Calculated properties

r2SCAN gives the (103) surface of Fe5SiB2 [I4/mcm, no. 140] a surface energy σ of 2.48 J m-2.
r2SCAN predicts that V6Fe12Ga5Ge [Cmmm, no. 65] has a cell volume per atom of 12.2 Å^3/atom.
r2SCAN gives CuNiF8 [Imm2] a G-modulus of 24 GPa and an E of 62 GPa.
the learned potential PET-OMATPES, at its own relaxed structure and not DFT's predicts that CoB [Cmcm, no. 63] has a mean atomic volume of the MLFF-optimized structure of 7.64 Å^3/atom, a formation energy ΔEf with structures relaxed and evaluated by a machine-learned interatomic potential of -0.290 eV atom⁻¹ and a ML-potential decomposition energy (negative if stable, all structures relaxed with the same potential) of 18 meV/atom. Experiment gives CoB (Pnma) a volume of 7.86 Å³/atom (diffraction).
r2SCAN predicts that Ti4VGa [P21/m, no. 11] has a G-modulus of 49.6 GPa and an E of 130 GPa.
r2SCAN predicts that Ca2Ag2SiO5 [P-1, no. 2] (without spin polarization) has a cell volume per atom of 14.1 Å^3/atom.
r2SCAN predicts that Rh2RuO6 [P42/mnm] has a G-modulus of 107 GPa and an E of 283 GPa.
r2SCAN+rVV10 predicts that ZnGeSb2 [Pna21, no. 33] has a ρ of 5.64 g cm⁻³, a decomposition energy (negative if stable) of 28 meV/atom and a cohesive energy per atom of 2.83 eV atom⁻¹.
r2SCAN predicts that GeTcO4 [Cmmm, no. 65] has a largest atomic magnetic moment of 1.60 μB, a saturation magnetisation μ_0M_s of 0.00 T and a ferromagnetic stabilization energy relative to the lowest competing magnetic order of -144 meV per magnetic atom.
r2SCAN+U gives Ti7Tc3O20 [I41md, no. 109] a formation enthalpy of -2.83 eV atom⁻¹.
r2SCAN+U predicts that Cu3WO5 [Pmmm, no. 47] has a total magnetic moment per atom of 0.00 μB/atom.
HSE06 predicts that K2Na2VMo3O12 [Cc, no. 9] has a theoretical Eg^dir of 1.98 eV.
r2SCAN gives Cu4Hf3O8 [R-3m, no. 166] (without spin polarization) a ρ of 7.30 g cm⁻³ and a cohesive energy per atom of 6.12 eV atom⁻¹.
r2SCAN gives Sc3ZrN [Pm-3m] a cell volume per atom of 19.1 Å^3/atom.
r2SCAN+U gives CuCo3O4 [P42/mmc] a ρ of 5.46 g cm⁻³ and a decomposition energy (negative if stable) of 37 meV/atom.
r2SCAN predicts that Mn3CuGa2 [P-3m1, no. 164] has a cell volume per atom of 14.0 Å^3/atom.
r2SCAN predicts that CmCo2 [I41/amd, no. 141] has a G-modulus of 32 GPa and an E of 88 GPa.
r2SCAN gives BeB2O4 [I-4] a theoretical bandgap of 7.65 eV.
r2SCAN predicts that K2NiO3 [C2/c, no. 15] has a total magnetic moment per atom of 0.00 μB/atom.
r2SCAN+rVV10 predicts that Te2SO3 [Pmn21, no. 31] has a total magnetic moment per atom of 0.00 μB/atom.
HSE06 predicts that Ruddlesden-Popper Ba2SnO4 has a theoretical Eg^dir of 4.72 eV and a theoretical band gap with SOC of 4.37 eV.
r2SCAN gives Eu2Y2Se5 [C2/c, no. 15] a cell volume per atom of 29.4 Å^3/atom.
r2SCAN predicts that Sr3YFeN4 [P21/c, no. 14] has a ρ of 4.99 g cm⁻³, a decomposition energy (negative if stable) of 80 meV/atom and a cohesive energy per atom of 4.68 eV atom⁻¹.
HSE06 gives Pb2CuSi2O7Cl [P4bm] a total magnetic moment per atom of 0.00 μB/atom.
r2SCAN gives TaFeSi2 [Cmce] (no spin) a formation enthalpy of -0.43 eV atom⁻¹.
r2SCAN+U gives NiFeHfO5 [Pbca, no. 61] a total magnetic moment per atom of 0.00 μB/atom.
HSE06 predicts that LaTcO2N [Pnma, no. 62] has a theoretical Eg^dir of 1.31 eV, a ρ of 7.57 g cm⁻³ and a decomposition energy (negative if stable) of 156 meV/atom.
r2SCAN+rVV10 gives Sc3InSe6 [C222, no. 21] a total magnetic moment per atom of 0.00 μB/atom.
r2SCAN gives Mo2Be17 [R-3m, no. 166] a total magnetic moment per atom of 0.00 μB/atom.
r2SCAN+rVV10 predicts that YC [Cc, no. 9] has a cell volume per atom of 17.1 Å^3/atom.
r2SCAN gives the (101) surface of Co2TiSi [Pnma, no. 62] an electron work function of 3.80 eV.
r2SCAN gives Sr2Ca2Fe6Ru2GeSi7 [P4mm, no. 99] a ρ of 5.11 g cm⁻³, a cohesive energy per atom of 4.63 eV atom⁻¹ and a DOS at EF of 0.383 per eV per atom.